WC gives cubic TiIrCo$_{4}$ (space group F-43m, No. 216) a magnetic moment of 0.99 μB/atom.
PBEsol predicts that the monoclinic wolframite-type copper tungstate (010) surface (space group P2/c, No. 13) (film thickness 16.6 Å) (remark: not the ground state; doubtful: two programs disagree under PBEsol) has a magnetic moment of 0.16 μB/atom.
r²SCAN predicts that the orthorhombic Fe$_{6}$PdNi$_{5}$ (010) surface (space group Cmmm, No. 65) (film thickness 5.3 Å) has a magnetic moment of 1.87 μB/atom.
PBEsol gives the orthorhombic MnPt$_{2}$Zn$_{8}$ (010) surface (space group Immm, No. 71) (film thickness 3.5 Å) (remark: not the ground state) a magnetic moment of 0.37 μB/atom.
WC predicts that cubic Cr$_{4}$AgZnTe$_{8}$ (space group F-43m, No. 216) has a magnetic moment of 0.82 μB/atom.
N12 predicts that tetragonal HfMoO$_{4}$ (space group I4$_{1}$/amd, No. 141) has a magnetic moment of 0.33 μB/atom.
rVV10 gives a sheet of triclinic NiTa$_{2}$F$_{12}$ (space group P-1, No. 2) (2 monolayers) a magnetic moment of 0.13 μB/atom.
HSE03 gives CoPd5 (space group Cmmm) a magnetic moment of 0.67 μB/atom.
r²SCAN predicts that the cubic MnRhPtAl (110) surface (space group F-43m, No. 216) (film thickness 8.6 Å) has a magnetic moment of 1.12 μB/atom.
r²SCAN+rVV10 gives the (10-11) surface of SrMn2F6 (space group P-31m) (14.0 Å film) a magnetic moment of 1.11 μB/atom.
HSE06 predicts that Fe2HfSi2 (space group Pbcm) has a magnetic moment of 0.61 μB/atom.
HSE06 predicts that the (110) surface of FeN4 (space group P-1) (7.1 Å film) has a magnetic moment of 0.30 μB/atom.
PBEsol predicts that the orthorhombic Co$_{2}$Pd$_{2}$Ni$_{3}$ (100) surface (space group Imm2, No. 44) (film thickness 6.4 Å) has a magnetic moment of 0.96 μB/atom.
PBEsol+SOC predicts that the NaCl-type plutonium monobismuthide (110) surface (film thickness 13.4 Å) (remark: not the ground state) has a magnetic moment of 2.42 μB/atom.
PBEsol+SOC predicts that the cubic TiTaFeCo (110) surface (space group F-43m, No. 216) (film thickness 4.2 Å) has a magnetic moment of 0.00 μB/atom.
r²SCAN predicts that tetragonal UPTe (space group I4/mmm, No. 139) has a magnetic moment of 0.63 μB/atom. In experiments on it, the saturation moment per atom is 0.4567 μB (5 K, spontaneous moment from easy-axis magnetisation).
B1WC gives cubic Cs$_{2}$CdNiF$_{6}$ (space group Fm-3m, No. 225) (remark: not the ground state) a magnetic moment of 0.20 μB/atom.
LDA gives the cubic Cs$_{2}$TlMnCl$_{6}$ (110) surface (space group Fm-3m, No. 225) (film thickness 14.9 Å) a magnetic moment of 0.40 μB/atom.
HSE06 gives CsCl-type uranium arsenide a magnetic moment of 1.44 μB/atom.
r²SCAN gives a sheet of rhombohedral MnGeTe$_{3}$ (space group R-3, No. 148) (2 monolayers) a magnetic moment of 0.80 μB/atom.
HISS gives the (110) surface of RuNbO4 (space group I41md) (7.2 Å film) a magnetic moment of 0.17 μB/atom.
r²SCAN predicts that a (10-10) film of TaMoFe4 (about 8 Å thick, with Ru for the outermost Fe) (remark: doubtful) has a magnetic moment of 1.28 μB/atom.
r²SCAN predicts that tetragonal CoAu$_{5}$ (space group P4/mmm, No. 123) has a magnetic moment of 0.36 μB/atom.
PBEsol predicts that the trigonal MnFePdNi (11-20) surface (space group P3m1, No. 156) (film thickness 3.8 Å) has a magnetic moment of 1.85 μB/atom.
HSE06 gives a (100) film of HfNb$_{2}$Si$_{2}$ (film thickness ~10 Å, plane indexed on the ordered lattice, Ti replacing the outermost Nb atoms) a magnetic moment of 0.25 μB/atom.
rMS-RPBEl predicts that monoclinic Ca$_{2}$MnV$_{2}$O$_{8}$ (space group C2/m, No. 12) has a magnetic moment of 0.38 μB/atom.
HSE06 gives triclinic CrTeBr (space group P-1, No. 2) a magnetic moment of 1.00 μB/atom.
HSE06 gives tetragonal VMoO$_{5}$ (vanadyl molybdate) (space group P4/n, No. 85) (remark: doubtful) a magnetic moment of 0.14 μB/atom.
WC gives the cubic PuRu (110) surface (space group Pm-3m, No. 221) (film thickness 11.7 Å) (remark: doubtful) a magnetic moment of 2.17 μB/atom.
r²SCAN gives orthorhombic Zn$_{3}$NiO$_{4}$ (space group Cmmm, No. 65) (remark: not the ground state) a magnetic moment of 0.25 μB/atom.
HSE12s predicts that the monoclinic Fe$_{2}$Pd$_{6}$Ag (100) surface (space group C2/m, No. 12) (film thickness 8.1 Å) has a magnetic moment of 0.94 μB/atom.
HSE06 predicts that cubic MnRuNiGa (space group F-43m, No. 216) has a magnetic moment of 1.12 μB/atom.